{"formula": "AlGaSnI6", "sg": "R3", "xc": "HSE06+D3", "volume per atom [Å³/atom]": 43}
{"formula": "aluminum sulfide", "sg": "C2/m", "case": "(001)-plane biaxial strain: -2%", "xc": "HSE06+D3(BJ)", "volume per atom [Å³/atom]": 21}
{"formula": "In4AsPSb2", "sg": "Cm", "xc": "SevenNet-l3i5 (machine-learned potential)", "volume per atom [Å³/atom]": 32}
{"formula": "spinel zinc gallate", "sg": "Fd-3m", "case": "[111] axis strained uniaxially by -0.5%", "xc": "r²SCAN+D3(BJ)-ATM", "volume per atom [Å³/atom]": 10}
{"formula": "ZnAg", "sg": "P-3m1", "xc": "PET-OMat-S (machine-learned potential)", "volume per atom [Å³/atom]": 17, "measured": "ZnAg (Pm-3m): volume = 15.72 Å³/atom (diffraction)"}
{"formula": "NaLiS", "sg": "F-43m", "xc": "PET-MAD-S 1.6+D3(BJ) (machine-learned potential)", "volume per atom [Å³/atom]": 19}
{"formula": "Zr4Cd", "sg": "I4/mmm", "xc": "PBEsol", "volume per atom [Å³/atom]": 22}
{"formula": "HgGa4As4S", "sg": "R3m", "xc": "PET-OMAD-S (machine-learned potential)", "volume per atom [Å³/atom]": 23}
{"formula": "InGa4As4Bi", "sg": "Imm2", "xc": "PET-MAD-S 1.6 (machine-learned potential)", "volume per atom [Å³/atom]": 26}
{"formula": "MgZn3S4", "sg": "R3m", "xc": "vdW-DF3-opt2", "volume per atom [Å³/atom]": 20}
{"formula": "YZrPtPd", "sg": "F-43m", "xc": "MACE-MPA-0 (machine-learned potential)", "volume per atom [Å³/atom]": 20}
{"formula": "InAl5N4As2", "sg": "R3", "case": "(0001)-plane biaxial strain: +0.8%", "xc": "PBEsol", "volume per atom [Å³/atom]": 16}
{"formula": "V6Pd2CuAu", "sg": "Amm2", "xc": "SevenNet-0 (machine-learned potential)", "volume per atom [Å³/atom]": 14}
{"formula": "MoCo", "sg": "P4/mmm", "case": "(001)-plane biaxial strain: -2%", "xc": "r2SCAN", "volume per atom [Å³/atom]": 12}
{"formula": "WMn2Pt", "sg": "P4/mmm", "case": "[110] axis strained uniaxially by -0.8%", "xc": "PBEsol", "volume per atom [Å³/atom]": 13}
{"formula": "LaNi2P2", "sg": "I4/mmm", "case": "P = 6 GPa", "xc": "HSE06", "volume per atom [Å³/atom]": 15, "measured": "LaNi2P2 (I4/mmm) at ambient pressure: volume = 15.47 Å³/atom (diffraction)"}
{"formula": "TaPd2Cu", "sg": "I4/mmm", "xc": "PBEsol", "volume per atom [Å³/atom]": 14}
{"formula": "SiGe", "sg": "Pmma", "xc": "MS2", "volume per atom [Å³/atom]": 21}
{"formula": "CrB-type YGe", "xc": "rSCAN", "volume per atom [Å³/atom]": 23}
{"formula": "ZnPb2HgS4", "sg": "P-42m", "xc": "r²SCANh", "volume per atom [Å³/atom]": 28}
{"formula": "NiSi2P3", "sg": "Imm2", "xc": "r2SCAN", "volume per atom [Å³/atom]": 17}
{"formula": "Al3PSb2", "sg": "I-4m2", "case": "(110)-plane biaxial strain: -0.5%", "xc": "PBEsol", "volume per atom [Å³/atom]": 26}
{"formula": "Ga2AlP2As", "sg": "I-4m2", "xc": "GFN1-xTB (tight binding)", "volume per atom [Å³/atom]": 22}
{"formula": "titanium aluminide", "sg": "P-6m2", "xc": "EAM (force field)", "volume per atom [Å³/atom]": 18}
{"formula": "Cd2OSe", "sg": "Fdd2", "xc": "PBEsol", "remark": "doubtful: it relaxed to a cell whose proportions differ from the given one's by over 8%", "volume per atom [Å³/atom]": 21}
{"formula": "ScPdNiIn", "sg": "F-43m", "xc": "r2SCAN", "volume per atom [Å³/atom]": 16}
{"formula": "tin telluride", "sg": "P6_3mc", "xc": "r²SCAN+rVV10+SOC", "volume per atom [Å³/atom]": 34, "measured": "SnTe (Fm-3m): volume = 31.55 Å³/atom (diffraction)"}
{"formula": "YGe2TaO8", "sg": "I-4m2", "xc": "LDA", "volume per atom [Å³/atom]": 12}
{"formula": "Au6InSn", "sg": "P-6m2", "xc": "r²SCAN+SOC", "volume per atom [Å³/atom]": 19}
{"formula": "thortveitite-type magnesium pyrophosphate", "xc": "optB88-vdW", "volume per atom [Å³/atom]": 11, "measured": "volume = 10.69 Å³/atom (diffraction)"}
{"formula": "TiSn3S5Se3", "sg": "R3m", "xc": "PBEsol", "volume per atom [Å³/atom]": 23}
{"formula": "Cs2SrCdCl6", "sg": "Fm-3m", "xc": "PBEsol", "volume per atom [Å³/atom]": 32}